GGA-PBEsol predicts that SrCuSF (P4/nmm, No. 129) has a V/N of 16.2 Å³/atom. In experiments on it, the volume is 16.94 Å³/atom (diffraction). DFT-LDA predicts that TiCoCuZn (F-43m, No. 216) has a V/N of 11.9 Å³/atom. GGA-PBEsol gives LaPtAlGe (Cmcm) (-2% uniaxial strain along [010]) a V/N of 20.5 Å³/atom. HSE predicts that Sr2SnS3 (C2/c) has a V/N of 26.7 Å³/atom. r²SCAN-L gives YPdGa (P-62m, No. 189) (-0.8% biaxial strain in the (0001) plane) a V/N of 19.6 Å³/atom. DFT-LDA gives Mn3Cu3Se8 (R-3m, No. 166) (spins parallel) a V/N of 17.7 Å³/atom. PET-MAD-S 1.6 (machine-learned potential) gives Zr3Au2In (P4/mmm) (+2% uniaxial strain along [001]) a V/N of 20.4 Å³/atom. GGA-PBEsol gives zinc iron oxide (ZnFe2O4) (Imma, No. 74) a V/N of 10.3 Å³/atom. Experimentally, ZnFe2O4 (Fd-3m) has a volume of 10.74 Å³/atom (diffraction). GGA-PBEsol predicts that Ta3W2Al6 (Cmmm, No. 65) has a V/N of 15.7 Å³/atom. PET-OMAD-S (machine-learned potential) predicts that bismuth iridate (Bi2Ir2O7) (Fd-3m, No. 227) (-0.75% biaxial strain in the (111) plane) has a V/N of 12.3 Å³/atom. HSE predicts that TiMo (Fd-3m, No. 227) has a V/N of 15.8 Å³/atom. GGA-PBEsol predicts that Ta3Ir3Cu4 (P3m1, No. 156) has a V/N of 14.3 Å³/atom. r²SCAN predicts that anticotunnite dilithium oxide (at 4 GPa) has a V/N of 7.2 Å³/atom. Experimentally, Li2O (Fm-3m) at ambient pressure has a volume of 8.22 Å³/atom (diffraction). HSE gives FrRbMnF5 (Pmmm) a V/N of 21.5 Å³/atom. PET-OMat-S (machine-learned potential) predicts that YAu2Sn2 (P4/nmm, No. 129) has a V/N of 24.2 Å³/atom. rev-vdW-DF2 predicts that tritin tetraoxide (Sn3O4) (P21/c, No. 14) (+1.5% biaxial strain in the (100) plane) has a V/N of 17.1 Å³/atom. GGA-PBEsol gives Y2Hf3NbRh6 (I4mm, No. 107) a V/N of 17.7 Å³/atom. MS1 predicts that IrCoAl2 (P4/mmm, No. 123) (+1% biaxial strain in the (001) plane) has a V/N of 12.6 Å³/atom. rev-vdW-DF2 predicts that GeSc4Se7 (P-3m1, No. 164) (+0.75% uniaxial strain along [11-20]) has a V/N of 23.9 Å³/atom. r²SCAN predicts that MgBeSnPbP4 (Aem2) has a V/N of 22.9 Å³/atom. SevenNet-0 (machine-learned potential) predicts that RbCuInF6 (P312, No. 149) has a V/N of 18.2 Å³/atom. Stillinger-Weber (force field) predicts that ordered Hg0.25Cd0.75S0.875Se0.125 (P3m1, No. 156) (-1% biaxial strain in the (11-20) plane) has a V/N of 24.9 Å³/atom. GGA-PBEsol gives Mn7CuO8 (P4/mmm, No. 123) (remark: not the ground state) a V/N of 10.2 Å³/atom. GGA-PBEsol gives K2Au2ZrTe4 (C222, No. 21) (C222 order with 100% unlike pairs) a V/N of 31.5 Å³/atom. HSE predicts that Au4In3Sn3Sb2 (R3m, No. 160) (-0.5% biaxial strain in the (0001) plane) has a V/N of 25.0 Å³/atom. r²SCAN gives CuGa3 (P42/mnm, No. 136) a V/N of 17.3 Å³/atom. r²SCAN gives FePd8 (I4/mmm, No. 139) (spins alternating (110) planes) a V/N of 14.7 Å³/atom. PET-MAD-S 1.6 (machine-learned potential) predicts that Mg2AgCl5 (Cmcm) has a V/N of 22.9 Å³/atom. r²SCAN gives Ca6Sc2O (Fm-3m, No. 225) a V/N of 31.2 Å³/atom. HSE gives stannic sulfide (SnS2) (Fd-3m, No. 227) (at 3 GPa) a V/N of 22.2 Å³/atom. GGA-PBEsol predicts that FeAu3C6N6 (P-31m, No. 162) has a V/N of 15.6 Å³/atom. r²SCAN+D3(BJ) predicts that Zr3S3Se2Te (P3m1, No. 156) (+0.8% biaxial strain in the (0001) plane) has a V/N of 25.2 Å³/atom.